{"compound": "tetragonal TiTaRuCu", "space_group": "P4mm", "method": "PET-OMat-S (machine-learned potential)", "remark": "without LO-TO splitting", "highest optical phonon frequency at Γ [1/cm]": 279}
{"compound": "rhombohedral Li2GeMoO6", "space_group": "R-3", "system": "+4.5% shear strain between [11-20] and [1-100]", "method": "optB88-vdW", "strain energy [meV atom⁻¹]": 6.891, "τ_shear [GPa]": 4.936}
{"compound": "ZrVSe4", "space_group": "Pc", "system": "+0.8% biaxial strain in the (001) plane", "method": "SevenNet-l3i5 (machine-learned potential)", "remark": "doubtful: it relaxed to a cell whose proportions differ from the given one's by over 8%", "mean atomic volume [A^3/atom]": 21.5}
{"compound": "cubic La3Sn", "space_group": "Pm-3m", "method": "PBE", "mean atomic volume [A^3/atom]": 32.2, "experiment": "volume = 33.65 Å³/atom (diffraction)"}
{"compound": "orthorhombic In5P2As2Sb", "space_group": "Imm2", "method": "PET-MAD-S 1.6 (machine-learned potential)", "shear modulus (VRH average) [GPa]": 25.55, "E_VRH [GPa]": 66.55, "Hill-averaged Poisson ratio": 0.303, "empirically predicted hardness H_V [GPa]": 3.857, "longitudinal acoustic velocity (polycrystalline average) [km/s]": 4.131, "polycrystalline shear wave velocity [km/s]": 2.197}
{"compound": "stannite-type Cu2HgSnSe4", "system": "+1.5% shear strain between [001] and [110]", "method": "PBE", "average nearest-neighbor distance ⟨d_NN⟩ [Å]": 2.500, "min. Hg–1NN distance [Å]": 2.721, "maximum first-shell bond length around mercury [Å]": 2.721}
{"compound": "tetragonal Th2Pd", "space_group": "I4/mcm", "method": "r2SCAN", "mean atomic volume [A^3/atom]": 26.6, "experiment": "volume = 26.55 Å³/atom (diffraction)"}
{"compound": "trigonal Pb3SnTi2O9", "space_group": "P-3m1", "method": "mBJ", "calculated lowest direct bandgap [eV]": 3.172}
{"compound": "infinite-layer CaCoO2", "space_group": "P4/mmm", "system": "-1.6% uniaxial strain along [100]", "method": "BLYP+U", "electronic density of states at the Fermi level N(E_F) [states/eV per atom]": 0.290, "mean Fermi velocity ⟨v_F⟩ [10⁵ m/s]": 4.097, "near-E_F spin polarization [%]": -64.83, "maximum local spin moment [Bohr magnetons]": 2.378}
{"compound": "Sc2TaVO8", "space_group": "I-4", "method": "r2SCAN+rVV10", "calculated VBM–CBM gap [eV]": 2.80}
{"compound": "monoclinic MgCoO2", "space_group": "Cm", "system": "+1% biaxial strain in the (100) plane", "method": "PBE", "magnetic moment [μB/atom]": 0.00}
{"compound": "rock-salt silver(I) chloride", "space_group": "Fm-3m", "system": "+0.5% biaxial strain in the (001) plane", "method": "LDA", "mean atomic volume [A^3/atom]": 19.3, "experiment": "unstrained AgCl (Fm-3m): volume = 21.33 Å³/atom (diffraction)"}